[GGA-PBEsol] rock-salt NbC (No. 225), pressure: 4.5 GPa: mean atomic volume = 10.8 Å^3/atom; vs lab value: NbC (Fm-3m) at ambient pressure: volume 11.16 Å³/atom (diffraction)
[optB86b-vdW] monoclinic W3NbS4Te4 (No. 6), +2.4% biaxial strain in (010), no Poisson relaxation: DOS within ~0.4 eV of E_F = 0.372 states/eV per atom